| Formula | Symmetry | System | expt. | Theory | Remark | Result |
|---|---|---|---|---|---|---|
| wurtzite GaP | P63mc | - | GaP (P63mc): band gap = 2.19 eV (nanostructure, film, 10 K, photoluminescence excitation) | GW (G0W0 from PBE) | - | computed direct band gap 2.018 eV |
| TiPt<sub>2</sub>Pd | P4mm | at the lattice parameters of TiCo<sub>2</sub>Pd | - | DFT-PBEsol | doubtful | density of electronic states g(E) within roughly 0.2 eV on either side of the Fermi level 1.005 states/eV per atom; highest spin magnetic moment among all atomic sites 0.049 μB |
| TiGeO<sub>4</sub> | P-42<sub>1</sub>m | at the lattice parameters of HfGeO<sub>4</sub> | - | DFT-PBEsol | - | lowest optical-branch frequency at the BZ center (negative for an imaginary mode) -147.8 cm^-1 |
| Ca<sub>2</sub>OI<sub>2</sub> | Cmmm | - | - | DFT-PBEsol | - | computed direct band gap 2.084 eV |